Computed values

Ca5Mg4Y (space group P4/mmm) / PET-OMAD-S (machine-learned potential) / mean atomic volume: 31.2 Å^3/atom
CsZnI3 (space group C2/m) / r2SCAN meta-GGA / mean atomic volume: 45.1 Å^3/atom
ordered InP0.5As0.5 (space group Pmn2_1) / PET-MAD-S 1.6 (machine-learned potential) / mean atomic volume: 27.0 Å^3/atom
Pt16BiSb (space group C2/m) / DFT (PBEsol) / mean atomic volume: 15.8 Å^3/atom
Sc6RuGa2 (space group P-62m) / r2SCAN meta-GGA / mean atomic volume: 20.7 Å^3/atom
InBi (space group P63mc) / DFT (PBEsol) / mean atomic volume: 37.6 Å^3/atom; vs experiment: InBi (P4/nmm): volume = 29.88 Å³/atom (diffraction)
AuCuIn (space group I4/mmm) / PET-MAD-S 1.6 (machine-learned potential) / mean atomic volume: 17.8 Å^3/atom
Pb3Sn2S3Se2 (space group Cm) / PET-MAD-S 1.6 (machine-learned potential) / mean atomic volume: 27.1 Å^3/atom
Co3Ga4 (space group R-3m) / r2SCAN+rVV10 / mean atomic volume: 12.6 Å^3/atom
Ca4H3F5 (space group P-43m) / PBEsol+D3 / mean atomic volume: 13.0 Å^3/atom
In6Ga6As11P (space group Amm2) / HSE06 hybrid DFT / mean atomic volume: 26.7 Å^3/atom
Ca2MgRh2 (space group C2/m) / r2SCAN meta-GGA / mean atomic volume: 21.3 Å^3/atom
LaPdZnGe2 (space group I-4m2) / r2SCAN+SOC / mean atomic volume: 19.3 Å^3/atom
K2AsPH2 (space group P1) / PET-MAD-S 1.6 (machine-learned potential) / mean atomic volume: 26.7 Å^3/atom
Y2Pd2In (space group P4/mbm) / r2SCAN+SOC / mean atomic volume: 22.0 Å^3/atom
SrCaIrPtSn4 (space group Amm2) / r2SCAN meta-GGA / mean atomic volume: 23.6 Å^3/atom
ordered TlBr0.8I0.2 (space group C2/m) / DFT (PBEsol) / mean atomic volume: 36.2 Å^3/atom
Pb4GeTe5 (space group I4) / PET-OMat-S (machine-learned potential) / mean atomic volume: 34.3 Å^3/atom
Mn3Ga4 (space group R-3m) / DFT (PBEsol) / mean atomic volume: 13.9 Å^3/atom
Co6BSn2 (space group Fm-3m) / DFT (PBEsol) / mean atomic volume: 11.5 Å^3/atom
RhPtAg (space group P2/m) / MACE-MPA-0 (machine-learned potential) / mean atomic volume: 15.8 Å^3/atom
GdP5 (space group P2_1/m) / DFT (PBEsol) / mean atomic volume: 19.6 Å^3/atom; vs experiment: volume = 20.33 Å³/atom (diffraction)
BaSrSn2Zn2Sb4 (space group Cm) / r2SCAN meta-GGA / mean atomic volume: 30.9 Å^3/atom
Nb2VAu2 (space group I4/mmm) / DFT (PBEsol) / mean atomic volume: 16.4 Å^3/atom